DFT results

## TaLi₂SbO₆ [P4/m]
PET-OMAD-S (machine-learned potential) results
average volume per atom: 11.3 A^3/atom

## Ga₂InP₂As [P3m1], at 4 GPa
rev-vdW-DF2 results
remark: doubtful: the gap is so narrow that the bands may be crossed or inverted
calculated band-gap energy: 0.13 eV

## fcc metallic silver, [110] axis strained uniaxially by +3.6%
SCAN results
calculated band-gap energy: 0.00 eV
experiment: unstrained Ag (Fm-3m): band gap 0 eV (a metal, no gap)

## ordered CdSe₀.₅Te₀.₅ [P3m1], biaxially strained by +3% in the (0001) plane, cell otherwise fixed
bond-order (force field) results
frequency of the lowest Γ-point optical mode (negative values denote imaginary frequencies): 56.43 cm^-1

## Ca₂F₃Cl [R3m], at 2 GPa
PET-MAD-S 1.6 (machine-learned potential) results
average volume per atom: 16.2 A^3/atom

## Ru₃WO₈ [Cmmm]
SCAN results
density of states within about 0.4 eV of the Fermi energy: 0.461 states/eV per atom

## ZrSc₂PbO₆ [R32], at 8 GPa
DFT (PBEsol) results
directionally averaged hole effective mass (harmonic mean): 2.236 m₀

## chromium thiobromide (CrSBr) [Pmmn], +1.6% strain along [001], no Poisson relaxation
LDA (VWN) results
remark: doubtful: the gap is so narrow that the bands may be crossed or inverted
calculated band-gap energy: 0.09 eV
experiment: unstrained CrSBr (Pmmn): band gap 1.5 eV (single crystal, direct, approximate value)

## GaAl₂InSc₄N₈ [P2/m], [010] axis strained uniaxially by -1%
DFT (PBEsol) results
m_e*: 0.25 m₀

## copper(II) sulphide (CuS) [P6₃mc]
DFT (LDA) results
average volume per atom: 16.5 A^3/atom
experiment: CuS (P63/mmc): volume 16.97 Å³/atom (diffraction)

## NiPdCoFe [Pmmm]
DFT (PBE) results
remark: doubtful
mean Fermi velocity ⟨v_F⟩: 3.693 10⁵ m/s

## WMoS2Se2 [Pm], -4.5% biaxial strain in the (001) plane
SevenNet-l3i5+D3(BJ) (machine-learned potential) results
total energy per atom referenced to zero strain: 60.11 meV/atom
average in-plane stress (tensile positive): -12.60 GPa